Computed values

| formula | symmetry | system | theory | remark | result | observed |
|---|---|---|---|---|---|---|
| RhIrMn$_3$Se$_8$ | Cm | pressurized to 2 GPa | PBEsol+DMFT | not the ground state | computed band gap 0.0 eV | - |
| PdBaO$_3$ | P6$_3$/mmc | - | HSE06 | - | computed band gap 3.3 eV | - |
| Ta$_2$PdGe$_2$ | C2/m | - | PBEsol | - | E$_f$ -0.3 eV per atom | - |
| LiRh$_7$ | Fm$\bar{3}$m | - | GFN1-xTB (tight binding) | - | cell volume per atom 14 Å3/atom | - |
| FeBi$_2$TiO$_6$ | R$\bar{3}$ | -1.5% isotropic strain within the (0001) plane | r2SCAN | - | unit-cell parameter a 5.648 angstrom; lattice parameter c 13.25 angstrom; calculated density 8.409 g/cc; mean nearest-neighbour distance 2.056 angstrom; shortest center-to-vertex distance in the Fe coordination polyhedron 2.099 angstrom; longest Fe bond length in the first coordination shell 2.100 angstrom | - |
| Al$_4$BaO$_7$ | C2/c | +3.6% [001] uniaxial strain, lateral dimensions fixed | PBEsol | - | CBM effective mass 0.41 m0 | - |
| C$_{14}$H$_{12}$N$_2$O$_4$ | P$\bar{1}$ | +1.6% isotropic strain within the (001) plane | HSE06+D3 | - | cell volume per atom 10 Å3/atom | unstrained C14H12N2O4 (P-1): volume = 9.58 Å³/atom (150 K, diffraction) |
| ordered Ge$_{0.5}$Si$_{0.5}$O$_2$ | Cmmm | - | r2SCAN | - | computed E$_g$^dir 4.059 eV | - |
| HfPdAg | I4mm | - | optPBE-vdW | - | density of electronic states g(E) within roughly 0.2 eV on either side of the Fermi level 0.396 states/eV per atom; Fermi velocity averaged over the Fermi surface 5.158 10⁵ m/s | - |
| BiMgKI$_6$ | P312 | +1.5% isotropic strain within the (0001) plane | PBEsol | - | cell volume per atom 43 Å3/atom | - |
| TiNb4 | C2/m | +0.8% uniaxial strain along [100] | PBEsol | - | cell volume per atom 17 Å3/atom | - |
| GaAl$_5$N$_5$As | P1 | - | HSE06 | - | CBM effective mass 0.27 m0 | - |
| Li2ZrBr6 | P-31m | - | HSE06+D3(BJ) | doubtful | CBM effective mass 2.51 m0 | - |
| WSe2 | R-3m | - | rev-vdW-DF2 | - | density of electronic states g(E) within roughly 0.2 eV on either side of the Fermi level 0.347 states/eV per atom | - |
| Zn$_3$Cd$_2$MgTe$_6$ | Cm | -2.25% isotropic strain within the (010) plane | HSE06 | - | computed band gap 1.8 eV | - |
| GaMoO$_2$ | R$\bar{3}$m | - | TASK | - | density of electronic states g(E) within roughly 0.2 eV on either side of the Fermi level 0.288 states/eV per atom; Fermi velocity averaged over the Fermi surface 6.720 10⁵ m/s | - |